1. Zr₅Ni₄Al (space group P4/m, No. 83), -0.8% uniaxial strain along [110]: DFT (r2SCAN) lattice parameter c 3.321 Å, calculated density 7.033 g/cm³, average nearest-neighbor distance 2.646 Å, minimum first-shell coordination distance d_min of Ni 2.562 Å, longest Ni–X distance (X = first-shell neighbor) 2.860 Å, average transverse strain 0.282 %
2. Ba₂LaTaO₆ (space group R3̄, No. 148), -1% biaxial strain in the (11-20) plane: hybrid DFT (HSE06) lattice parameter c 14.64 Å, calculated density 7.207 g/cm³, average nearest-neighbor distance 2.173 Å
3. W₃MoO₁₂ (space group I4mm, No. 107), -1.2% uniaxial strain along [100]: DFT (r2SCAN) lattice parameter c 8.024 Å, calculated density 6.243 g/cm³, average nearest-neighbor distance 1.813 Å, minimum first-shell coordination distance d_min of Mo 1.718 Å, longest Mo–X distance (X = first-shell neighbor) 1.897 Å, average transverse strain 0.305 %
4. TlCu₂InCl₆ (space group R3̄, No. 148), -2.25% uniaxial strain along [11-20]: hybrid DFT (HSE06) lattice parameter c 22.10 Å, calculated density 3.841 g/cm³, average nearest-neighbor distance 2.382 Å, minimum first-shell coordination distance d_min of Cl 2.249 Å, longest Cl–X distance (X = first-shell neighbor) 2.264 Å, average transverse strain 1.081 %
5. MnAu2 (space group I4/mmm): DFT (PBEsol) (remark: doubtful) lattice parameter c 8.613 Å [experiment: c = 8.75 Å (body-centred tetragonal)]
6. scheelite SrWO₄ (space group I4₁/a, No. 88), +1.5% uniaxial strain along [110]: hybrid DFT (HSE06) lattice parameter c 11.96 Å, calculated density 6.193 g/cm³, average nearest-neighbor distance 1.919 Å, minimum first-shell coordination distance d_min of O 1.784 Å, longest O–X distance (X = first-shell neighbor) 1.787 Å, average transverse strain -0.442 % [experiment: unstrained SrWO4 (scheelite type, I41/a): a = 5.4, c = 11.91 Å; unstrained SrWO4 (scheelite, I41/a): density 6.354 g/cm³]
7. GeS₂ (space group I4̄2d, No. 122), +2% biaxial strain in the (100) plane: hybrid DFT (HSE06) lattice parameter c 9.193 Å, calculated density 2.977 g/cm³, average nearest-neighbor distance 2.231 Å, minimum first-shell coordination distance d_min of Ge 2.229 Å, longest Ge–X distance (X = first-shell neighbor) 2.235 Å [experiment: unstrained GeS2 (II, I-42d): a = 5.48, c = 9.14 Å; unstrained GeS2 (orthorhombic, Fdd2): density 3.01 g/cm³ (298 K)]
8. NaC₉H₇O₇ (space group P1̄, No. 2), -0.5% uniaxial strain along [001]: DFT (r2SCAN) lattice parameter c 10.51 Å, calculated density 1.734 g/cm³, average nearest-neighbor distance 1.195 Å, minimum first-shell coordination distance d_min of O 0.972 Å [experiment: NaC9H7O7 (P-1): a = 7.053, b = 7.124, c = 10.566 Å (single crystal, 296 K, single-crystal X-ray diffraction, on the paper's own axes)]
9. zircon-type GdVO₄, +1.5% biaxial strain in the (100) plane: DFT (PBEsol) lattice parameter c 6.394 Å, calculated density 5.434 g/cm³, average nearest-neighbor distance 1.817 Å, minimum first-shell coordination distance d_min of Gd 2.315 Å, longest Gd–X distance (X = first-shell neighbor) 2.489 Å, out-of-plane strain ε⊥ for the (100) orientation -0.809 % [experiment: unstrained GdVO4 (I41/amd): a = 7.199, c = 6.335 Å (powder), density 5.47 g/cm³ (single crystal)]
10. LiCa₂RuO₆ (space group I4/m, No. 87), +0.8% uniaxial strain along [110]: DFT (r2SCAN) lattice parameter c 7.869 Å, calculated density 4.281 g/cm³, average nearest-neighbor distance 1.991 Å, minimum first-shell coordination distance d_min of Ca 2.397 Å, longest Ca–X distance (X = first-shell neighbor) 2.649 Å, average transverse strain -0.220 %
11. O (space group P4₂/mnm, No. 136), at 4.5 GPa: HSE06+D3 lattice parameter c 3.179 Å, calculated density 1.994 g/cm³ [experiment: O2 (solid) at ambient pressure: density 1.33 g/cm³ (55 K, from structural data)]
12. VSe (space group P6₃/mmc, No. 194), +1.2% biaxial strain in the (10-10) plane: DFT (r2SCAN) (remark: not the ground state) lattice parameter c 6.273 Å, calculated density 5.519 g/cm³, average nearest-neighbor distance 2.684 Å, minimum first-shell coordination distance d_min of Se 2.684 Å, longest Se–X distance (X = first-shell neighbor) 2.699 Å, out-of-plane strain ε⊥ for the (101̄0) orientation -0.936 % [experiment: unstrained VSe (NiAs type, P63/mmc): a = 3.58, c = 5.98 Å]
13. Ti₄AlN₃ (space group P6₃/mmc, No. 194), +3% biaxial strain in the (10-10) plane: DFT (r2SCAN) lattice parameter c 24.09 Å, calculated density 4.596 g/cm³, average nearest-neighbor distance 2.187 Å, minimum first-shell coordination distance d_min of N 2.060 Å, longest N–X distance (X = first-shell neighbor) 2.173 Å, out-of-plane strain ε⊥ for the (101̄0) orientation -1.448 % [experiment: unstrained Ti4AlN3 (413 MAX phase, P63/mmc): density 4.7 g/cm³; unstrained Ti4AlN3 (hexagonal, P63/mmc): a = 2.99, c = 23.38 Å (298 K)]
14. Ta₅Mn₄Ir (space group P4/mmm, No. 123): DFT (r2SCAN) (remark: doubtful: two programs disagree under PBEsol) lattice parameter c 15.72 Å
15. Fe₂Ni₇ (space group P6̄2m, No. 189), -2.4% biaxial strain in the (10-10) plane: DFT (r2SCAN) lattice parameter c 2.388 Å, calculated density 9.149 g/cm³, average nearest-neighbor distance 2.347 Å, minimum first-shell coordination distance d_min of Fe 2.313 Å, longest Fe–X distance (X = first-shell neighbor) 2.508 Å, out-of-plane strain ε⊥ for the (101̄0) orientation 1.897 %
16. UFe2P2 (space group P4/nmm): DFT (PBEsol) (remark: doubtful) lattice parameter c 8.813 Å